Computed values

ScInSi2O7 in C2 by LDA => enthalpy of formation -3.0 eV atom⁻¹
Ge2SeS3 in C2 by PBEsol => enthalpy of formation -0.3 eV atom⁻¹
CoIrNi2Si8 in C2/m by LDA => enthalpy of formation -0.5 eV atom⁻¹
ZrTiO4 in Pmma by r2SCAN+rVV10 => enthalpy of formation -3.5 eV atom⁻¹; vs lab value: ZrTiO4 (alloy, Pbcn): formation enthalpy = -2024 kJ/mol (298.15 K, oxide-melt solution calorimetry)
InGa2Al3P6 in Cm by optB88-vdW (remark: doubtful: it includes the strain energy of another functional's geometry) => enthalpy of formation -0.5 eV atom⁻¹
Tl2AlInSe4 in I-42m by rev-vdW-DF2 => enthalpy of formation -0.7 eV atom⁻¹
K3ZnHg2Sb3 in R32 by revPBE+D3(BJ) => enthalpy of formation -0.3 eV atom⁻¹
WMoSe4 in C2/m by LDA (remark: doubtful: it includes the strain energy of another functional's geometry) => enthalpy of formation -0.6 eV atom⁻¹
InAl2N2P in P3m1 by PBEsol => enthalpy of formation -0.5 eV atom⁻¹
tetragonal MoSi2 by PBE => enthalpy of formation -0.5 eV atom⁻¹; vs lab value: formation enthalpy = -31.48 kcal/mol, or -0.455 eV/atom (298 K)
Sc3Ga5BAl3N12 in P31m by PBEsol => enthalpy of formation -1.0 eV atom⁻¹
LiBa3N in P6_3/mmc by PBEsol+D3(BJ) (remark: doubtful: it includes the strain energy of another functional's geometry) => enthalpy of formation -0.3 eV atom⁻¹